Calculated properties

Task: estimate the HSE06@PBE result for NbBiK2O6 (Fm-3m).
Answer: calculated E_gap 1.80 eV

Q: What does DFT (PBEsol) give for Zn5La (P6/mmm)?
A: The average volume per atom is 17.4 Å³ per atom.
Measurements on it find a volume of 18.36 Å³/atom (296 K, diffraction).

Q: What does DFT (PBE) give for NiSnPF (P4/mmm)?
A: The polycrystalline longitudinal sound velocity is 4.282 km s⁻¹, the polycrystalline transverse sound velocity is 2.232 km s⁻¹ and the Debye temperature Θ_D from the average sound velocity is 286.8 K.

Q: What does SevenNet-l3i5 (machine-learned potential) give for CaAl2ZrO6 (R32) (remark: without LO-TO splitting)?
A: The highest-frequency Γ mode without LO–TO splitting is 747 cm-1.